Na5CoSO2 (P4/mmm), (001) in-plane biaxial strain of -1.5% / DFT-PBE / volume per atom 18.7 A^3/atom [measured: unstrained Na5CoSO2 (P4/mmm): volume 18.92 Å³/atom (diffraction)]
ZrMoTe4 (P2/m) / revPBE / theoretical bandgap 0.00 eV
TlGaSeTe (P3m1) / PBE+D3(BJ) / formation energy from the elements -0.20 eV per atom
MgLa6Al (P4/mmm) / PET-OMAD-S (machine-learned potential) / formation energy from the elements -0.19 eV per atom